DFT results

compound	symmetry	system	experimental value	method	theoretical widest gap near the Fermi level [eV]	theoretical gap between filled and empty levels [eV]
BaZrO3	Cmmm	neutral O vacancy (site 1 of 2), under +1.2% of biaxial strain in the (110) plane, 30-atom cell	undoped BaZrO3 (cubic perovskite, Pm-3m): band gap 4.74 eV (UV-visible transmittance)	DFT (PBE)	2.761	0.000